compound & space group & case & method & V/N [A^3/atom] & observed \\
\hline
1T-SnSSe & - & - & LDA & 23.0 & - \\
zinc telluride & P63mc & biaxial ε∥ = -2%, (0001) plane & PBEsol & 27.2 & unstrained ZnTe (F-43m): volume = 28.22 Å³/atom (diffraction) \\
Rb2SrSnIBr5 & Pmmm & at 0.5 GPa & PBEsol & 40.3 & - \\
GeSi5 & C2/m & +2% uniaxial strain along [010] & GFN1-xTB (tight binding) & 22.6 & - \\